DFT results

Measurements on Ag3SI (β, Pm-3m) find an optical gap of 1.11 eV (298 K, annealed, photoacoustic spectroscopy).
Q: What does r2SCAN+rVV10 give for Ag3SI [R3]?
A: The calculated VBM–CBM gap is 0.96 eV.

Q: What does QSGW give for IrSBr [Pmmn]?
A: The calculated VBM–CBM gap is 1.31 eV.

Experimentally, TlSbP2S6 (P21) has a band gap of 2.34 eV (powder, diffuse reflectance).
Task: estimate the G0W0 with spin-orbit coupling result for TlSbP2S6 [P21].
Answer: calculated VBM–CBM gap 2.96 eV

Q: What does HSE06 give for Ti2Te3Se3O16 [R-3]?
A: The calculated VBM–CBM gap is 4.00 eV.

Q: What does HSE06 give for In4As2Se3 [P1]?
A: The calculated VBM–CBM gap is 1.20 eV.

Task: estimate the r2SCAN result for Si5H4 [Imm2].
Answer: calculated VBM–CBM gap 2.06 eV

Q: What does HSE06 give for MgPo (magnesium polonide) [P63mc]?
A: The calculated VBM–CBM gap is 1.83 eV.

Task: estimate the r2SCAN result for LiBe2AlS4 [I-42m].
Answer: calculated VBM–CBM gap 3.70 eV

Q: What does r2SCAN give for ReIr3B2 [I4/mmm]?
A: The calculated VBM–CBM gap is 0.00 eV.

Task: estimate the HSE06 result for TlYSe2 [R-3m].
Answer: calculated VBM–CBM gap 1.80 eV

Q: What does r2SCAN give for Ba8Pt3As [P-3m1]?
A: The calculated VBM–CBM gap is 0.00 eV.

Q: What does DD-r2SCANH with spin-orbit coupling give for La2O2Te (lanthanum oxytelluride) [I4/mmm]?
A: The calculated VBM–CBM gap is 3.08 eV.

Q: What does PBE0 give for CaMgTi2O6 [R3]?
A: The calculated VBM–CBM gap is 5.80 eV.

Q: What does r2SCAN+rVV10 give for Cs2SCl5 [P4/mmm]?
A: The calculated VBM–CBM gap is 1.05 eV.

Task: estimate the r2SCAN result for HfBeZn [P63/mmc].
Answer: calculated VBM–CBM gap 0.00 eV

Task: estimate the DD-RSH-CAM result for NaCaP [P-62m].
Answer: calculated VBM–CBM gap 2.28 eV

Task: estimate the G0W0 with spin-orbit coupling result for Ra2AsCl [R-3m].
Answer: calculated VBM–CBM gap 2.07 eV

Q: What does HSE06 give for CdAs2O6 (cadmium metaarsenate) [P-31m]?
A: The calculated VBM–CBM gap is 4.31 eV.

Q: What does HSE06 give for InGa3AsP3 [Amm2]?
A: The calculated VBM–CBM gap is 1.40 eV.

Task: estimate the HSE06 result for Pb2(BO3)I [P321].
Answer: calculated VBM–CBM gap 3.90 eV

Task: estimate the HSE06 result for ScI2F [Immm].
Answer: calculated VBM–CBM gap 2.50 eV

Task: estimate the G0W0 with spin-orbit coupling result for Ca3Ga2N4 [C2/c].
Answer: calculated VBM–CBM gap 3.48 eV

Task: estimate the r2SCAN+rVV10 result for AgAu2I3 [C2221].
Answer: calculated VBM–CBM gap 1.73 eV

Q: What does r2SCAN+rVV10 give for Ca4IrN3 [Amm2]?
A: The calculated VBM–CBM gap is 0.00 eV.

Q: What does r2SCAN give for Al4Sb2O9 [P-3c1]?
A: The calculated VBM–CBM gap is 3.63 eV.

Q: What does GW (G₀W₀@r2SCAN) give for SrTeS2 [P-421m] (start: r²SCAN)?
A: The calculated VBM–CBM gap is 2.26 eV.

Task: estimate the DD-r2SCANH with spin-orbit coupling result for CdCN2 (cadmium carbodiimide) [R-3m].
Answer: calculated VBM–CBM gap 4.52 eV

Experimentally, SrO (Fm-3m) has a band gap of 5.77 eV.
Task: estimate the HSE06 result for SrO (strontia) [P63/mmc].
Answer: calculated VBM–CBM gap 4.55 eV

Q: What does HSE06 give for Cd2BeO3 [Cmc21]?
A: The calculated VBM–CBM gap is 2.20 eV.

Q: What does HSE06 give for RbBaIrH6 [P4/nmm]?
A: The calculated VBM–CBM gap is 4.25 eV.

Q: What does HSE06 give for Mn3Ge2Te5 [P-3m1]?
A: The calculated VBM–CBM gap is 0.69 eV.

Q: What does HSE06 give for Sr2AlSbO6 [R3]?
A: The calculated VBM–CBM gap is 5.27 eV.